First-principles data

CoPdZn6 (space group P4/mmm), Pt substituting for Pd, 1 in 4 by PET-OMat-S (machine-learned potential) (remark: doubtful: it relaxed to a cell whose proportions differ from the given one's by over 8%) → substitution energy E_sub -0.07 eV
Hf2PtSe4Te2, Te_Se[0] defect (site 2 of 4) in a sheet, 27-atom supercell, referenced to the pure elements by PBEsol → E_form 0.71 eV
TaNbSe8(100) surface (space group P422), film 11.8 angstroms in thickness by PBEsol → near-Fermi-level density of states (DOS, window half-width ≈ 0.2 eV) 0.424 states/eV per atom
Ca6Zn5Ga (space group C2/m), Al_Zn defect (site 2 of 3), 1 out of 15 by r²SCAN → near-Fermi-level density of states (DOS, window half-width ≈ 0.4 eV) 0.547 states/eV per atom
inverse perovskite Ba3SiO, S_O defect, 1 out of 8 by r2SCANh → calculated maximum gap around the Fermi energy 1.051 eV, calculated HOMO-LUMO energy gap ΔE_HL 1.051 eV; vs observed: undoped Ba3SiO (orthorhombic inverse perovskite, Pnma): band gap = 0.62 eV (ceramic, 300 K, diffuse reflectance)
Rh5GaS8 (space group I-4m2), V_Rh[0] defect (6-fold site), 28-atom host supercell by HSE06 (remark: doubtful: the run may have ended in a false, metastable or unconverged electronic or spin state) → near-Fermi-level density of states (DOS, window half-width ≈ 0.4 eV) 0.218 states/eV per atom
YIrZn(100) surface (space group Cmcm), film 8.3 angstroms in thickness by r2SCAN+SOC (remark: doubtful: it includes the strain energy of another functional's geometry) → specific surface energy 1.50 J/m2
Nb2Ru3Al (space group P4/mmm) by r²SCAN → near-Fermi-level density of states (DOS, window half-width ≈ 0.2 eV) 0.764 states/eV per atom
MnAu2Ga (space group Fm-3m), (110) surface, 4.5 Å film by PBEsol → total magnetic moment per atom 1.12 Bohr magnetons per atom
AlGa3As3Sb (space group Cm) by HSE06 → mass density 4.967 g/cc, average nearest-neighbor distance ⟨d_NN⟩ 2.480 angstrom, a 13.46 angstrom, cell length b 8.173 angstrom, c lattice constant 9.766 angstrom, angle β between the conventional lattice vectors a and c 133.5 °
Mg2Sc2Cu (space group I4/mmm), (110) surface, 6.9 Å film by HSE06 → vacuum work function 3.34 eV
Co2Ni3Si10 (space group Immm) by revTPSS → near-Fermi-level density of states (DOS, window half-width ≈ 0.4 eV) 0.169 states/eV per atom